Cu3Au-type MnNi3, (111) surface, 8.1 Å slab by revPBE => workfunction 4.71 eV
ZnTi4As4Se (space group I4/mmm), (001) surface, 10.1 Å film by PBEsol => calculated band gap E_g 0.00 eV
monoclinic Sb2SeTe2 (space group Cm, #8) by rev-vdW-DF2 => lattice parameter a 20.03 angstrom, lattice constant b 4.231 angstrom, c-axis lattice parameter 7.323 angstrom, mass per unit volume 6.233 g/cc, mean nearest-neighbour (NN) spacing 2.965 angstrom, ∠(a, c) of the conventional cell 97.29 °
rock-salt PbSe (space group Fm-3m), neutral Pb vacancy, 32-atom cell by LDA => calculated widest band gap in the vicinity of the Fermi level 0.278 eV, calculated energy gap between occupied and unoccupied states 0.000 eV; vs experiment: undoped PbSe (Fm-3m): band gap = 0.26 eV (295 K, optical absorption edge)
rhombohedral Sn4As3 (space group R-3m, #166) by PBE => formation energy per atom -0.05 eV per atom
CoNi2 (space group P-3m1), (0001) surface, 6.0 Å film by LDA (remark: doubtful: it includes the strain energy of another functional's geometry) => surface formation energy 2.40 J/m²
cubic Fe3Pd (space group Fm-3m, #225), (110) surface, 6.2 Å slab by PBE => workfunction 4.47 eV
trigonal LuYO3 (space group P3m1, #156), Zr substituting for Lu (Zr_Lu) (site 1 of 3), 11.1% Zr-doped by PBE => lattice parameter a 3.638 angstrom, c-axis lattice parameter 17.51 angstrom, mean distance between the dopant and its 7 nearest neighbours 2.301 angstrom, lattice volume change on a per-atom basis -0.427 %
corundum-type In2O3 (space group R-3c), W substituting for In, 1 in 12 by PBEsol (remark: doubtful) => c-axis lattice parameter 14.62 angstrom
rhombohedral In3TiO6 (space group R3, #146) by revPBE => net magnetic moment μ 0.06 μ_B/atom
orthorhombic Sn2SSe (space group Pmn21, #31), neutral missing Se atom (v_Se), relative to the pure elements, supercell of 32 atoms by r2SCAN+rVV10 => E_f 2.40 eV
trigonal BaCd2SbBi (space group P3m1, #156), (11-20) surface, 4.9 Å slab by PBE => ionization energy 4.06 eV
trigonal Al2GaN3 (space group P3m1, #156), neutral missing N atom (v_N) (next to 1 Al and 3 Ga), simulation box of 24 atoms by PBEsol => mean outward relaxation of the nearest neighbours around the defect -0.068 angstrom, largest displacement of a host atom 0.079 angstrom
trigonal GaIn2As2Sb (space group P3m1, #156), (11-20) surface, 8.6 Å slab by PET-OMAD-S (machine-learned potential) => surface formation energy 0.41 J/m²
trigonal ZrTiS3Se (space group P3m1, #156), Lu substituting for Zr (Lu_Zr), sublattice concentration 1/4 by PBE => calculated energy gap between occupied and unoccupied states 0.000 eV
CrB-type CaSi, (001) surface, 3.9 Å slab by LDA (remark: doubtful: it includes the strain energy of another functional's geometry) => surface formation energy 1.05 J/m²
hexagonal TaN (space group P63/mmc, #194), (10-10) surface, 7.5 Å slab by r2SCAN+rVV10 (remark: doubtful: it includes the strain energy of another functional's geometry) => surface formation energy 2.71 J/m²
trigonal AlCuNCl (space group P3m1, #156), (11-20) surface, 9.7 Å slab by PBE+D3 => electron affinity 3.61 eV
rhombohedral GeSb2S4 (space group R3m, #160), Al substituting for Ge (Al_Ge), sublattice concentration 1/4 by rev-vdW-DF2 => lattice parameter a 3.880 angstrom, c-axis lattice parameter 37.92 angstrom, mean distance between the dopant and its 3 nearest neighbours 2.234 angstrom, lattice volume change on a per-atom basis 1.527 %
ScSbTe3, 2D sheet by LDA => ionization energy 5.44 eV
CsCl-type AlNi, Hg substituting for Al (Hg_Al), sublattice concentration 1/16 by PBE => average DOS within approximately ±0.4 eV of the Fermi level 0.448 states/eV per atom
2H-WS2, 2D sheet, number of layers: 3 by LDA => energy of cleavage 0.30 J/m²
orthorhombic SnSiO4 (space group Cmmm, #65), (010) surface, 12.9 Å slab by PBE => ionization energy 7.24 eV
monoclinic TiHfSi4 (space group P2/c, #13), (001) surface, 12.2 Å slab by PBE => workfunction 4.65 eV